Simulation summary

PBE+D3(BJ) run on VOF3 in Pnc2, biaxially strained by -0.75% in the (100) plane finished: calculated lowest direct bandgap = 2.178 eV
PBE0@PBE run on ordered Ge0.5Si0.5O2 in P6_3, at 12 GPa finished: calculated lowest direct bandgap = 7.371 eV
HSE06@PBE run on ordered Ga0.5Al0.5N in P3m1, at 7.5 GPa finished: calculated lowest direct bandgap = 4.403 eV
HSE run on Cu2ZnSnSe4 in I-42m, biaxially strained by -0.8% in the (001) plane finished: calculated lowest direct bandgap = 0.615 eV [expt.: unstrained Cu2ZnSnSe4 (tetragonal (kesterite or stannite), I-4): band gap = 0.93 eV (300 K, spectroscopic ellipsometry)]
GGA-PBE run on Hf2S3Se in P3m1 finished: calculated lowest direct bandgap = 1.345 eV
PBE+D3 run on CO2 in P6_222 finished: calculated lowest direct bandgap = 6.299 eV
GW (G₀W₀@PBE) run on B1 RbCl, biaxially strained by +3% in the (001) plane finished: calculated lowest direct bandgap = 7.593 eV [expt.: unstrained RbCl (rock salt, Fm-3m): band gap = 8.5 eV (mostly low-temperature values)]
GGA-PBE run on O3-NaRhO2, biaxially strained by -1.5% in the (0001) plane finished: calculated lowest direct bandgap = 1.442 eV [expt.: unstrained NaRhO2 (R-3m): band gap = 1.8 eV (298 K, UV-vis diffuse reflectance)]